Calculated properties

In2GaAlO6 [Cm] was studied in r2SCAN, where its hole mass (harmonic mean over directions) equals 2.829 m_e.
Within PET-MAD-S 1.6 (machine-learned potential), TaIrSi2 [Pmn2_1] is found to have a shear modulus (Hill average) of 41.90 GPa and a Young's modulus (Hill average) of 118.0 GPa.
Within PBE+D3(BJ), Mo2Se3Te [P3m1] (-3% biaxial strain parallel to (0001)) is found to have an energy relative to the unstrained cell of 25.92 meV/atom and a mean in-plane stress, positive in tension of -6.890 GPa.
hexagonal-diamond Ge [P63/mmc] (+3.6% biaxial strain in the (10-10) plane, other dimensions held) was studied in PBEsol (remark: without LO-TO splitting), where its highest zone-center phonon frequency equals 270 cm⁻¹. In experiments on unstrained Ge (4-layer polytype, P63/mmc), the highest zone-centre phonon is 299 cm⁻¹ (powder, Raman).
I2O5 [P2_1/c] was studied in r2SCAN, where its lattice constant a equals 11.04 Å, its lattice constant b equals 5.069 Å, its lattice constant c equals 8.235 Å, its density equals 5.039 g/cm³, its mean distance to the nearest neighbour equals 1.816 Å and its β of the conventional cell equals 107.3 °. Experiment gives it a = 11.036, b = 5.063, c = 8.135 Å (diffraction, on the paper's own axes) and a density of 5.08 g/cm³.
Within SevenNet-0 (machine-learned potential), LiBiTe2 [R-3m] is found to have a shear modulus (Hill average) of 16.05 GPa, a Young's modulus (Hill average) of 41.33 GPa, an elastic constant C11 of 55.00 GPa, an elastic constant C12 of 21.24 GPa, an elastic constant C13 of 22.36 GPa and an elastic constant C33 of 49.87 GPa.
WRu3 [Pm-3m] (fixed NbRu3 cell) was studied in MACE-MPA-0 (machine-learned potential), where its longitudinal speed of sound in a polycrystal equals 6.109 km/s, its transverse speed of sound in a polycrystal equals 3.557 km/s and its elastic Debye temperature equals 475.6 K.
Within PET-OMat-S (machine-learned potential), In3GaAl2N6 [P3m1] (+0.5% biaxial strain parallel to (10-10)) is found to have an energy relative to the unstrained cell of 0.610 meV/atom and a mean in-plane stress, positive in tension of 1.427 GPa.